According to WC, WMoRh₆ in No. 187 has a density of states within about 0.2 eV of the Fermi level of 0.791 states/eV per atom.
In experiments on unstrained ZnSe (zinc blende, F-43m), the highest zone-centre phonon is 205 cm⁻¹ (powder, 300 K, Raman scattering). According to HSE, ZnSe in No. 160 (+2% biaxial strain in the (0001) plane) (remark: without LO-TO splitting) has a highest zone-center phonon frequency of 232 cm⁻¹.
According to r²SCAN, Ba₂CaSrNb₂O₉ in No. 164 has a highest zone-centre vibration of the computed cell of 835.0 cm⁻¹.
Experiment gives Al0.75Ga0.25N (alloy, wurtzite, P63mc) a band gap of 5.25 eV (film, 300 K, deep-UV photoluminescence). According to evGW0@PBEsol, GaAl₃N₄ in No. 38 (-1% uniaxial strain along [100]) has a calculated smallest direct gap of 4.803 eV.